Ba2SrCa in No. 65 | AM05 | electronic DOS in a window of about ±0.2 eV centered on the Fermi energy: 0.948 states/eV per atom | direction-averaged Drude plasma frequency: 2.621 eV | ρ_0λ averaged over transport directions: 28.57 10⁻¹⁶ Ω m²
Sn2Si3Ge3 in No. 6 | r2SCAN+rVV10 | electronic DOS in a window of about ±0.4 eV centered on the Fermi energy: 0.042 states/eV per atom
CdHgSeTe in R3m, +3% biaxial strain in the (0001) plane | HSE12 | calculated energy gap: 0.5 eV
P4S5 in P21 | DD-RSH-CAM | calculated energy gap: 3.8 eV
InRuAs in No. 189, cell parameters taken from MgRuAs | r2SCAN | ⟨d_NN⟩: 2.562 angstrom | In-site bond length averaged over the 11 nearest neighbours: 2.854 angstrom
PdAuAg in No. 107 | HSE06 | calculated energy gap: 0.0 eV
In4PAs2Sb in No. 82 | r2SCAN | ΔE_f: -0.3 eV/atom
Ge6SiO8 in F-43m, on the lattice of Sn6SiO8 | r2SCAN | ⟨d_NN⟩: 1.834 angstrom | Ge-site bond length averaged over the 2 nearest neighbours: 1.915 angstrom
MgHgO2 in P63/mmc | r2SCAN | harmonic mean of the directional hole effective masses: 1.403 m_e
BaCaNb2O6 in No. 225, external pressure of 7.5 GPa | PET-OMat-S (machine-learned potential) | lowest zone-centre optic mode frequency (negative when imaginary): -121.1 cm-1
Ti3RhPt2 in No. 123 | r2SCAN | calculated energy gap: 0.0 eV
VPtGa2 in No. 123 | PBEsol | atomic volume: 14 Å3/atom
IrNi4Zn5 in No. 123 | MACE-MPA-0 (machine-learned potential) | Voigt–Reuss–Hill shear modulus: 53.34 GPa | polycrystalline Young's modulus (Hill): 143.0 GPa | C11: 171.7 GPa | C12: 139.8 GPa | C13: 135.3 GPa | C33: 182.5 GPa
Zn5S4Te in No. 82 | DSH | calculated lowest direct bandgap: 3.440 eV
MgOCl in No. 12 | MN15-L (remark: doubtful) | electron effective mass: 0.71 m_e
Mo in Im-3m, +3% uniaxial strain along [001], other dimensions held | r2SCAN | electron-phonon resistivity at 300 K: 6 uOhm cm; vs lab value: unstrained Mo (Im-3m): resistivity = 5.2 μΩ cm (bulk)
ScGe in No. 63, biaxially strained by +1.6% in the (001) plane | r2SCAN | lowest zone-centre optic mode frequency (negative when imaginary): 110.2 cm-1
Cu3NiAl8 in No. 221 | PBEsol | atomic volume: 15 Å3/atom
Sn3SSe5 in No. 156 | HSE06+D3(BJ) | electron effective mass: 0.29 m_e
TiTe2 in No. 8 | SCAN+rVV10 | atomic volume: 28 Å3/atom; vs lab value: TiTe2 (P-3m1): volume = 26.76 Å³/atom (diffraction)
NaLiS in No. 216 | PBEsol0 | calculated lowest direct bandgap: 4.768 eV
SnSi7 in No. 8, (001) biaxial strain, ε_∥ = +1.6%, ε_⊥ = 0 | PBEsol (remark: without LO-TO splitting) | highest optical phonon frequency at Γ: 481 cm-1
Nb6C2ON3 in No. 8 | MACE-MPA-0 (machine-learned potential) (remark: doubtful: it relaxed to a cell whose proportions differ from the given one's by over 8%) | Voigt–Reuss–Hill shear modulus: 72.06 GPa | polycrystalline Young's modulus (Hill): 197.7 GPa | maximum zone-centre phonon frequency ω_max of the modelled cell: 571.4 cm-1 | excess enthalpy over a mechanical mixture of Amm2 Nb3CN2 and Amm2 Nb3CO2: 43.97 meV atom⁻¹ | Hill-averaged Poisson ratio: 0.371 | longitudinal wave velocity of the polycrystalline aggregate: 6.852 km/s
Ti2PtIrCu2Al2 in P-4m2 | PBEsol | lowest zone-centre optic mode frequency (negative when imaginary): 55.80 cm-1 | basal-plane resistivity due to electron-phonon scattering at 300 K: 84.84 uOhm cm | phonon-limited electrical resistivity ρ_c at 300 K: 87.40 uOhm cm | λ: 0.654 | electron mean free path λ (300 K): 1.937 nm